Computed values

Calculations on orthorhombic-II HfO₂ (-1.5% isotropic strain within the (001) plane) with HSE06+BSE yield a n at 589 nm including e–h interaction of 2.346. In experiments on unstrained HfO2 (phase not stated), the refractive index is 1.95 (infrared).
Calculations on KYbBr3 (Pm-3m) (+1.5% biaxial strain in the (111) plane, other dimensions held) with HSE06+BSE yield a n at 589 nm including e–h interaction of 1.868.
With HSE06+BSE, we obtain for LaAgTiO4 (P4/nmm) (at 6 GPa) a n at 589 nm including e–h interaction of 2.292.
Calculations on Ga₅AlB₂N₈ (P3m1, no. 156) (at 3 GPa) with HSE06+BSE yield a n at 589 nm including e–h interaction of 2.329.
With HSE06+BSE, we obtain for MgGaSiN₃ (Cc, no. 9) (+2% biaxial (001) strain at constant perpendicular cell length) a n at 589 nm including e–h interaction of 2.263.
Calculations on Li2MgBr4 (Cmmm) (+1.6% uniaxial strain along [010]) with HSE06+BSE yield a n at 589 nm including e–h interaction of 2.024.
Calculations on BeCdGeO₄ (I4̄, no. 82) with G0W0+BSE yield a n at 589 nm including e–h interaction of 1.865.
Calculations on Ga₂BN₃ (Imm2, no. 44) (at 2.5 GPa) with G0W0+BSE yield a n at 589 nm including e–h interaction of 2.387.
Calculations on YGaO₃ (P4mm, no. 99) (using the BiGaO₃ cell parameters) with HSE06+BSE yield a n at 589 nm including e–h interaction of 2.080.
With HSE06+BSE, we obtain for MgZnS₂ (Pmc2₁, no. 26) (uniaxial strain ε = -1.2% along [010]) a n at 589 nm including e–h interaction of 2.403.
With G0W0+BSE, we obtain for In2HfSiO7 (Cm) (+1.6% uniaxial strain along [001]) a n at 589 nm including e–h interaction of 1.921.
Calculations on titanite-type CaGe₂O₅ (C2/c, no. 15) with HSE06+BSE yield a n at 589 nm including e–h interaction of 1.908.
Calculations on Ca2Al2O5 (Ima2) (at 8 GPa) with HSE06+BSE yield a n at 589 nm including e–h interaction of 1.881.
Calculations on SrPbH₂O₂ClBr (P3m1, no. 156) (uniaxial strain ε = +0.8% along [112̄0]) with HSE06+BSE yield a n at 589 nm including e–h interaction of 2.128.
Calculations on α-Ga₂O₃ (R3̄c, no. 167) (-1.2% isotropic strain within the (101̄0) plane) with HSE06+BSE yield a n at 589 nm including e–h interaction of 1.997. Measurements on Ga2O3 (R-3c) find a refractive index of 2.01 (film, 269 nm, at 633 nm, spectroscopic ellipsometry).
Calculations on Ge₂H₄O₂SSe (Pc, no. 7) (at 3 GPa) with HSE06+BSE yield a n at 589 nm including e–h interaction of 2.392.